Computed values

Within GGA-PBEsol, HT-CoLiO2 is found to have a B_0 of 160 GPa. Experimentally, it has a bulk modulus of 141 GPa (layered rhombohedral (O3), powder, 300 K, high-pressure synchrotron XRD).

Within PET-OMAD-S (machine-learned potential), CuAlTe2 in I-42d is found to have a B_0 of 56 GPa.

LiNa4F5 in R-3m was studied in SevenNet-l3i5 (machine-learned potential), where its B_0 equals 47 GPa.

PtAgCu4 in Cm was studied in EAM (force field), where its B_0 equals 97 GPa.